First-principles data

Formula; Space group; Case; expt.; Functional; Remark; Result
K2MnNiTe3; Cm; -; -; r2SCAN; -; atomic volume 31.8 Å³/atom
Au3MnSc2; C2/m; -; -; r2SCAN; -; atomic volume 18.6 Å³/atom
FrCuF3; C2/c; -; -; HSE06; -; "calculated direct gap Eg^dir 4.89 eV; calculated density 5.65 g/cm3"
cubic BaO3Sn; Pm-3m; -; electronic permittivity 4.3 (cubic perovskite, single crystal, 300 K, spectroscopic ellipsometry); r2SCAN; -; electronic contribution to the dielectric constant from r2SCAN 4.24
GdHPRu; P4/nmm; -; -; r2SCAN; -; atomic volume 14.6 Å³/atom
Ca3O8V2; R-3m; -; Ca3O8V2 (R3c): formation enthalpy -3782.5 kJ/mol (298 K); r2SCAN; -; E_f -3.04 eV atom⁻¹
Be4TaV; P-6m2; -; -; r2SCAN; -; E_f -0.24 eV atom⁻¹
Mg(BF4)Br; P42/ncm; -; -; r2SCAN; -; net magnetization 0.00 Bohr magnetons per atom
Cl6CsKV2; P-6m2; -; -; r2SCAN+rVV10; -; "calculated density 3.19 g/cm3; decomposition energy (negative if stable) 5 meV/atom; cohesive energy of the solid 3.99 eV atom⁻¹"
B4Rh4Y; P42/nmc; -; -; r2SCAN; -; B p-projected N(EF) 0.119 per eV per atom of any kind
Y2AlGe2; Immm; -; -; r2SCAN; -; E_f -0.82 eV atom⁻¹
CsLu2O4Rb; P-6m2; -; -; r2SCAN+rVV10; -; atomic volume 16.8 Å³/atom
Li2O2Pt; Immm; NSP calculation; -; r2SCAN; -; atomic volume 10.4 Å³/atom
Ge3LaY; C2221; -; -; the RPA on formation and cohesion (on PBEsol's orbitals); -; E_f (RPA) -0.78 eV atom⁻¹
V2O2(OH)3; Cm; -; -; r2SCAN+U+rVV10; -; calculated VBM–CBM gap 0.93 eV
Lu2Se3; Fddd; -; -; r2SCAN+rVV10; -; "calculated density 7.35 g/cm3; decomposition energy (negative if stable) -129 meV/atom; cohesive energy of the solid 5.55 eV atom⁻¹"
MgTa2S4; Pnnm; start: r²SCAN; -; GW (G0W0@r2SCAN); -; calculated VBM–CBM gap 0.96 eV
Cr2NiPt; I4/mmm; -; -; PBE; -; E_f -0.17 eV atom⁻¹
CePtRh; Imma; -; -; r2SCAN; -; "calculated density 12.96 g/cm3; decomposition energy (negative if stable) -14 meV/atom; cohesive energy of the solid 5.99 eV atom⁻¹; DOS at the Fermi level 1.33 per eV per atom"
AgAuK2O4; Immm; -; -; r2SCAN; without LO-TO splitting; ω_max(Γ) 602 1/cm
C2NiO4; P21/c; -; formation enthalpy -857.1 kJ/mol (National Bureau of Standards tables' recommended value); r2SCAN+U; -; E_f -1.30 eV atom⁻¹
Cu2InS3; Cc; -; -; r2SCAN+rVV10; -; "calculated density 4.79 g/cm3; cohesive energy of the solid 3.88 eV atom⁻¹; DOS at the Fermi level 0.474 per eV per atom"
BrI3Rb4; Cmmm; -; -; r2SCAN+rVV10; -; E_f -1.77 eV atom⁻¹
CuMnNa2O4; C2/m; -; -; r2SCAN+U; the magnetic order is undecided; net magnetization 0.25 Bohr magnetons per atom